formula	space group	case	theory	remark	result	experiment
CSe₂	#136	initial space group P42/mnm	LDA	doubtful: it relaxed to a cell whose proportions differ from the given one's by over 8%	energy relative to the Pbcn phase 14.58 meV per atom	-
PtGe	#194	-	GGA-PBEsol	-	near-Fermi-level density of states (DOS, window half-width ≈ 0.2 eV) 0.426 states/eV per atom; Fermi velocity averaged over the Fermi surface 8.591 10⁵ m/s	-
BaMg₂Au₂	#139	-0.75% [001] uniaxial strain	HSE	-	near-Fermi-level density of states (DOS, window half-width ≈ 0.2 eV) 0.380 states/eV per atom	-
C14 TiCr2	P63/mmc	-	WC	-	near-Fermi-level density of states (DOS, window half-width ≈ 0.4 eV) 0.765 states/eV per atom	-
Au2AlGaO4	R-3m	-	r²SCAN+D3(BJ)-ATM	-	wavenumber of the lowest-lying optical phonon at the Brillouin zone centre (negative if imaginary) 54.70 1/cm; average ε∞ 7.493; directionally averaged long-wavelength refractive index 2.737	-
Sn₃Ge₃Se₅Te	#99	+1.6% (001) biaxial strain, out-of-plane dimension fixed	HSE	-	calculated Eg 0.55 eV	-
TaSiSe2	P63/mmc	-	BEEF-vdW	-	E_f -0.20 eV/atom	-
CdHg2Zn2Se5	R3m	R3m order with 0% unlike pairs	GGA-PBEsol	-	atomic volume 26.2 Å³/atom	-
CsErS₂	#166	-	GGA-PBEsol	-	max. atomic spin moment ms 2.751 μB	-
Ni	Fm-3m	-	MACE-MPA-0 (machine-learned potential)	-	Hill-averaged shear modulus GH 94.93 GPa; E_VRH 248.4 GPa; elastic tensor component C11 290.1 GPa; elastic tensor component C12 179.1 GPa; elastic tensor component C44 136.0 GPa; Poisson's ratio νH in the Hill approximation 0.308	shear modulus 76 GPa (fcc), Young's modulus 214 GPa (293 K), C11 248.1 GPa (single crystal, 300 K), C12 153 GPa (298 K), C44 124 GPa (fcc, single crystal), Poisson's ratio 0.31 (fcc, 298 K)
Fe₈Li₃ZnGe₄	#139	-	GGA-PBEsol	-	near-Fermi-level density of states (DOS, window half-width ≈ 0.4 eV) 0.889 states/eV per atom; spin polarisation of the electronic states near the Fermi level -50.77 %; elastic tensor component C11 107.2 GPa; elastic tensor component C12 114.9 GPa; elastic tensor component C13 53.85 GPa; elastic tensor component C33 170.6 GPa	-
AgAuNiSb	P3m1	-	rev-vdW-DF2	-	near-Fermi-level density of states (DOS, window half-width ≈ 0.2 eV) 0.413 states/eV per atom; Fermi velocity averaged over the Fermi surface 6.596 10⁵ m/s	-